Computed values

According to r²SCAN+D3(BJ), cubic BN (at 1.5 GPa) has a static dielectric constant ε$_0$ of 6.9. When BN (F-43m) at ambient pressure is measured, the static permittivity is 7.1 (300 K, infrared reflectivity).

According to DFT (r2SCAN), Ni$_2$PI in Cm (+3.6% (001) biaxial strain) has an average DOS within approximately ±0.2 eV of the Fermi level of 0.632 states/eV per atom.

At the DFT (PBE) level, BaSrAs in Imm2 shows a heat of formation of -0.82 eV atom⁻¹.

At the MACE-MPA-0 (machine-learned potential) level, BaSnO$_2$Te in P4/mmm shows a heat of formation of -1.19 eV atom⁻¹.

At the DFT (PBEsol) level, Sr$_2$HfTiO$_6$ in Amm2 shows a longest Sr bond length in the first coordination shell of 3.092 Å.

According to GFN1-xTB (tight binding), TiO$_2$ (anatase) (-2.25% [001] uniaxial strain, lateral dimensions fixed) (remark: without LO-TO splitting) has an ω$_{max}$(Γ) of 546 cm^-1. As measured, unstrained TiO2 (anatase, I41/amd) has a highest zone-centre phonon of 639 cm⁻¹ (powder, Raman).

According to hybrid DFT (HSE06), NaLiCrO$_4$ in Cmcm (shear strain of +6.75% between the [001] and [100] directions) has a theoretical min. direct gap of 4.029 eV.

At the AM05 level, PbSO$_4$ in Pmn2$_1$ (remark: doubtful) shows a hole conductivity effective mass (directional harmonic mean) of 0.807 m_0.

At the GW (G0W0@PBE) level, diamond (C) (+0.75% (111) biaxial strain) shows a theoretical min. direct gap of 7.182 eV. Experiment gives unstrained C (Fd-3m) a smallest direct gap of 7.3 eV (ultraviolet reflectance with Kramers-Kronig analysis).

According to DFT (r2SCAN), Co$_3$Pt$_2$Cu$_3$ in P4mm (-2% (001) biaxial strain) has a magnetization M of 0.80 Bohr magnetons per atom.

According to DFT (PBE), W$_3$Al in Immm (uniaxially strained by +2.4% along [001]) has an average DOS within approximately ±0.2 eV of the Fermi level of 0.680 states/eV per atom, a mean Fermi speed of 3.916 10⁵ m/s, a strain energy E$_s$ of 7.091 meV atom⁻¹ and a tension-positive uniaxial stress of 6.038 GPa.

According to DFT (PBEsol), ordered Sn$_{0.375}$Si$_{0.625}$ in Cmm2 has an isotropic shear modulus μ (Hill approximation) of 39.11 GPa, an E$_{VRH}$ of 98.46 GPa, an isotropic Poisson ratio (VRH) of 0.259, an empirically estimated Vickers hardness of 5.905 GPa, a speed of sound (longitudinal, polycrystalline) of 5.387 km s⁻¹ and a polycrystalline transverse sound velocity of 3.073 km s⁻¹.